1. N4Nb3Zr3 [R32]: r²SCAN+SOC density of states within about 0.2 eV of the Fermi level 0.491 states/eV per atom
2. YScZn2Ga2 [P-3m1]: DFT-HSE06 calculated band gap 0.0 eV
3. α-Ti [P63/mmc], -2.4% uniaxial strain along [1-100]: DFT-PBEsol volume 17 Å³ per atom [experimental value: unstrained Ti (P63/mmc): volume 17.64 Å³/atom (diffraction)]
4. Au5Cu2Hg [I4/mmm]: MACE-MPA-0 (machine-learned potential) bulk modulus 119 GPa
5. PbS5Sn4 [R-3m]: vdW-DF2 (remark: doubtful: the gap is so narrow that the bands may be inverted) mean electron effective mass 0.13 electron masses
6. ScLa2Y [P4/mmm]: DFT-r2SCAN (remark: doubtful: the cell is unstable against strain in DFT) elastic constant C11 76.32 GPa, elastic constant C12 -0.26 GPa, elastic constant C13 30.41 GPa, elastic constant C33 39.58 GPa, elastic constant C44 37.29 GPa
7. HfVF6 [Fm-3m]: LDA+U largest spin moment on one atom 2.628 μB
8. ordered In0.75Ga0.25As0.25Sb0.75 [Pm]: MACE-MPA-0 (machine-learned potential) volume 33 Å³ per atom
9. CdInSbTe [R3m]: DFT-r2SCAN lattice constant a 4.632 Å, lattice constant c 22.80 Å, density 5.605 g/cm³, mean distance to the nearest neighbour 2.823 Å
10. AlTi2W [P42/mmc], on the lattice of WMo2Al: DFT-r2SCAN density of states within about 0.2 eV of the Fermi level 1.276 states/eV per atom
11. FeLiO2 [P2/c]: DFT-PBEsol net magnetic moment 0.0 μB per atom
12. HfO8Sn3 [Pm], on the lattice of HfTi3O8: DFT (LDA) calculated band gap 2.3 eV